Calculated properties

monoclinic OSbSe (C2, no. 5), sheet, layer count 4 by HSE06+D3(BJ) => calculated band gap 1.76 eV
TmCrO4 (I41/amd), (110) surface, 5.0 Å film by r2SCAN meta-GGA => calculated band gap 0.00 eV
(010) orthorhombic AsNbP₂Ta₂ surface (Amm2, no. 38), film thickness 10.0 Å by vdW-DF => calculated band gap 0.00 eV
(100) orthorhombic Al₃As₄Ga₂P surface (Imm2, no. 44), film thickness 8.0 Å by DFT-LDA => calculated band gap 1.11 eV
orthorhombic GdLuO₃ (Pnma, no. 62) by HSE06 hybrid DFT => calculated band gap 6.06 eV
Ba₂CoN₂, (001) film, thickness t ≈ 13 Å (ordered-cell indices), P substitution at the outermost N sites by DFT-LDA => calculated band gap 0.00 eV
orthorhombic AuBr₃Cs₄ (Cmmm, no. 65) by HSE06 hybrid DFT => calculated band gap 3.91 eV
IrNiSrZn, (11-20) film, ≈8 Å thick, Ir → Ru substitution at the outermost Ir sites by vdW-DF2 => calculated band gap 0.00 eV
(110) tetragonal Se₄V₅ surface (I4/m, no. 87), film thickness 6.5 Å by DFT (PBEsol) => calculated band gap 0.00 eV
Sc4NiCu2Ga (R-3m), (11-20) surface, 9.1 Å film by HSE06 hybrid DFT => calculated band gap 0.00 eV
(101̄0) hexagonal IrRh₂Zn₃Zr₃ surface (P6̄2m, no. 189), film thickness 12.6 Å by r2SCAN meta-GGA => calculated band gap 0.00 eV
(010) orthorhombic MnPZr surface (Pnma, no. 62), film thickness 7.2 Å by HSE06 hybrid DFT => calculated band gap 0.00 eV
(101̄0) D019 Ni₃Sn surface, film thickness 4.5 Å by WC => calculated band gap 0.00 eV; vs lab value: bulk Ni3Sn (P63/mmc): band gap 0 eV (a metal, no gap)
double perovskite SFRO (I4/m, no. 87) by BLYP (remark: doubtful) => calculated band gap 0.00 eV
TaVSi (P4/nmm), (100) surface, 15.8 Å film by MS0 => calculated band gap 0.00 eV
(110) cubic CdLi₂Tl surface (F4̄3m, no. 216), film thickness 7.1 Å by r2SCAN+D4 => calculated band gap 0.00 eV
Pd6Al5 (Immm), (001) surface, 6.4 Å film by HSE06 hybrid DFT => calculated band gap 0.00 eV
(101) tetragonal Nb₂Ta₅ surface (I4/mmm, no. 139), film thickness 9.7 Å by HSE06 hybrid DFT => calculated band gap 0.00 eV
triclinic CdN₁₂Zn (P1, no. 1) by DFT (PBEsol) => calculated band gap 2.91 eV
V4InAlC2 (P-6m2), (11-20) surface, 7.3 Å film by HSEsol => calculated band gap 0.00 eV
tetragonal HfTe (P4/nmm, no. 129) by HSE06+D3(BJ) => calculated band gap 0.00 eV
NaCu3ZrTe2S2 (Cmm2) by DD-RSH-CAM+SOC => calculated band gap 2.60 eV
rhombohedral CeN₂Sr (R3̄m, no. 166) by TASK => calculated band gap 1.61 eV
(100) orthorhombic BaBr₃Rb surface (Pmmn, no. 59), film thickness 12.2 Å by HSE06 hybrid DFT => calculated band gap 5.04 eV